Ga<sub>3</sub>RuZn<sub>2</sub> [R-3m, rhombohedral] by PET-OMat-S (machine-learned potential) -> elastic modulus C<sub>44</sub> 54.64 GPa, polycrystalline Poisson's ratio ν (Hill average) 0.370, aggregate compressional wave velocity V<sub>P</sub> 4.103 km/s, transverse sound velocity v<sub>t</sub> of the polycrystalline aggregate 1.863 km/s, θ<sub>D</sub> from elastic constants 247.3 K
ordered In<sub>0.2</sub>Ga<sub>0.8</sub>P<sub>0.8</sub>Sb<sub>0.2</sub> [R3m, rhombohedral] by PBEsol -> elastic modulus C<sub>44</sub> 34.51 GPa, polycrystalline Poisson's ratio ν (Hill average) 0.266, empirically predicted hardness H<sub>V</sub> 5.925 GPa, aggregate compressional wave velocity V<sub>P</sub> 5.130 km/s, transverse sound velocity v<sub>t</sub> of the polycrystalline aggregate 2.897 km/s, θ<sub>D</sub> from elastic constants 338.8 K
V<sub>2</sub>TaC<sub>3</sub> [P4/nmm, tetragonal] by PET-OMat-S (machine-learned potential) -> elastic modulus C<sub>44</sub> 158.9 GPa, polycrystalline Poisson's ratio ν (Hill average) 0.229, aggregate compressional wave velocity V<sub>P</sub> 7.729 km/s, transverse sound velocity v<sub>t</sub> of the polycrystalline aggregate 4.585 km/s, θ<sub>D</sub> from elastic constants 704.0 K
PtTiZr [P4/nmm, tetragonal] by PET-OMat-S (machine-learned potential) -> elastic modulus C<sub>44</sub> 70.34 GPa, polycrystalline Poisson's ratio ν (Hill average) 0.351, aggregate compressional wave velocity V<sub>P</sub> 4.478 km/s, transverse sound velocity v<sub>t</sub> of the polycrystalline aggregate 2.147 km/s, θ<sub>D</sub> from elastic constants 273.7 K
Pt<sub>3</sub>SrP [I4mm, tetragonal] by MACE-MPA-0 (machine-learned potential) -> elastic modulus C<sub>44</sub> 39.74 GPa, polycrystalline Poisson's ratio ν (Hill average) 0.366, aggregate compressional wave velocity V<sub>P</sub> 3.661 km/s, transverse sound velocity v<sub>t</sub> of the polycrystalline aggregate 1.684 km/s, θ<sub>D</sub> from elastic constants 213.0 K [experiment: Pt3SrP (tetragonal distorted antiperovskite (antipolar), P4/nmm): Debye temperature 190 K (ceramic, calorimetric, specific heat in 9 T field)]
Sr<sub>2</sub>SCl<sub>2</sub> [R-3m, rhombohedral] by PET-OMat-S+D3(BJ) (machine-learned potential) -> elastic modulus C<sub>44</sub> 10.32 GPa, polycrystalline Poisson's ratio ν (Hill average) 0.266
WTi<sub>4</sub> [I4/m, tetragonal] by EAM (force field) -> elastic modulus C<sub>44</sub> 88.38 GPa, polycrystalline Poisson's ratio ν (Hill average) 0.342, aggregate compressional wave velocity V<sub>P</sub> 5.493 km/s, transverse sound velocity v<sub>t</sub> of the polycrystalline aggregate 2.693 km/s, θ<sub>D</sub> from elastic constants 348.1 K
AlGeSe [R-3m, rhombohedral] by PET-OMat-S+D3(BJ) (machine-learned potential) -> elastic modulus C<sub>44</sub> 11.60 GPa, polycrystalline Poisson's ratio ν (Hill average) 0.251
SnAl<sub>2</sub>CdO<sub>6</sub> [P-3m1, trigonal] by rVV10 -> elastic modulus C<sub>44</sub> 56.86 GPa, polycrystalline Poisson's ratio ν (Hill average) 0.282
CuZnAu<sub>2</sub>Sc<sub>2</sub> [I4/mmm, tetragonal] by PET-MAD-S 1.6 (machine-learned potential) -> elastic modulus C<sub>44</sub> 41.73 GPa, polycrystalline Poisson's ratio ν (Hill average) 0.333, aggregate compressional wave velocity V<sub>P</sub> 4.002 km/s, transverse sound velocity v<sub>t</sub> of the polycrystalline aggregate 2.004 km/s, θ<sub>D</sub> from elastic constants 259.4 K
Te [P3121], at 0.5 GPa by PBEsol -> elastic modulus C<sub>44</sub> 49.00 GPa, polycrystalline Poisson's ratio ν (Hill average) 0.243, aggregate compressional wave velocity V<sub>P</sub> 3.320 km/s, transverse sound velocity v<sub>t</sub> of the polycrystalline aggregate 1.935 km/s, θ<sub>D</sub> from elastic constants 202.2 K [experiment: Te (P3121) at ambient pressure: longitudinal speed of sound 2610 m/s, or 2.61 km/s; Te (P3221) at ambient pressure: C44 31 GPa, transverse speed of sound 1.41 km/s (polycrystal, 98% dense, ultrasonic pulse-echo); Te (hexagonal, P3121) at ambient pressure: Poisson's ratio 0.33; Te (trigonal, P3121) at ambient pressure: Debye temperature 153 K]
BeHgS2 [I-42d] by MACE-MPA-0 (machine-learned potential) -> elastic modulus C<sub>44</sub> 43.72 GPa, polycrystalline Poisson's ratio ν (Hill average) 0.294, aggregate compressional wave velocity V<sub>P</sub> 4.230 km/s, transverse sound velocity v<sub>t</sub> of the polycrystalline aggregate 2.287 km/s, θ<sub>D</sub> from elastic constants 282.6 K